{"formula": "chalcopyrite AgAlTe₂", "case": "substitutional titanium impurity at the aluminum site, 1 in 8", "xc": "DFT (r2SCAN)", "calculated widest band gap in the vicinity of the Fermi level [eV]": 0.580, "calculated E_gap (HOMO-LUMO) [eV]": 0.580, "experiment": "undoped AgAlTe2 (chalcopyrite, I-42d): band gap 2.27 eV (300 K)"}
{"formula": "Ca₄PdO₆", "sg": "R3̄c, #167", "case": "substitutional potassium impurity at the calcium site (6-fold site), 1 in 16", "xc": "DFT (PBEsol)", "calculated widest band gap in the vicinity of the Fermi level [eV]": 1.825, "calculated E_gap (HOMO-LUMO) [eV]": 0.000}
{"formula": "Y₂GeO₅", "sg": "C2/c, #15", "xc": "GW (G0W0 from r2SCAN)", "calculated widest band gap in the vicinity of the Fermi level [eV]": 6.091, "calculated E_gap (HOMO-LUMO) [eV]": 6.091}
{"formula": "Cs2NbSBr5", "sg": "I4mm", "case": "Bi substituting for S, 1 in 4", "xc": "hybrid DFT (HSE06)", "remark": "doubtful", "calculated widest band gap in the vicinity of the Fermi level [eV]": 1.269, "calculated E_gap (HOMO-LUMO) [eV]": 1.269, "total spin magnetic moment of the cell [μ_B]": 1, "maximum site-projected spin moment [μ_B]": 0.697}
{"formula": "AuAsO₄", "sg": "I4̄, #82", "case": "neutral arsenic-site vacancy, 48-atom cell", "xc": "r2SCAN+rVV10", "calculated widest band gap in the vicinity of the Fermi level [eV]": 0.847, "calculated E_gap (HOMO-LUMO) [eV]": 0.000}
{"formula": "GaAl₅P₆", "sg": "P4̄m2, #115", "xc": "MS2", "calculated widest band gap in the vicinity of the Fermi level [eV]": 1.960, "calculated E_gap (HOMO-LUMO) [eV]": 1.960}
{"formula": "GeSH₂", "sg": "Cm, #8", "case": "substitutional silicon impurity at the germanium site, 1 in 9", "xc": "DFT (r2SCAN)", "calculated widest band gap in the vicinity of the Fermi level [eV]": 2.316, "calculated E_gap (HOMO-LUMO) [eV]": 2.316}
{"formula": "hexagonal diamond Si", "sg": "P6₃/mmc, #194", "xc": "hybrid DFT (HSE06)", "calculated widest band gap in the vicinity of the Fermi level [eV]": 1.036, "calculated E_gap (HOMO-LUMO) [eV]": 1.036, "experiment": "band gap 1.2 eV (4-layer polytype, optical transmission)"}
{"formula": "corundum-type Ga₂O₃", "case": "substitutional titanium impurity at the gallium site, 1 in 16", "xc": "hybrid DFT (HSE06)", "calculated widest band gap in the vicinity of the Fermi level [eV]": 3.299, "calculated E_gap (HOMO-LUMO) [eV]": 1.472, "total spin magnetic moment of the cell [μ_B]": 1, "maximum site-projected spin moment [μ_B]": 0.886, "experiment": "undoped Ga2O3 (α, corundum, R-3c): band gap 5.1 eV"}
{"formula": "M'-YTaO4", "sg": "P2/c", "case": "Sn substituting for Ta, 1 in 4", "xc": "hybrid DFT (HSE06)", "calculated widest band gap in the vicinity of the Fermi level [eV]": 4.867, "calculated E_gap (HOMO-LUMO) [eV]": 0.303, "total spin magnetic moment of the cell [μ_B]": 1, "maximum site-projected spin moment [μ_B]": 0.311, "experiment": "YTaO4 (P2/c): optical gap 5.1 eV (at an unstated temperature, from absorption and luminescence, on a powder)"}
{"formula": "MgY₂HfO₆", "sg": "R3, #146", "xc": "rMS-RPBEl", "calculated widest band gap in the vicinity of the Fermi level [eV]": 5.267, "calculated E_gap (HOMO-LUMO) [eV]": 5.267}
{"formula": "ordered GaTe₀.₁₂₅Se₀.₆₂₅S₀.₂₅", "sg": "P1, #1", "xc": "N12", "calculated widest band gap in the vicinity of the Fermi level [eV]": 1.022, "calculated E_gap (HOMO-LUMO) [eV]": 1.022}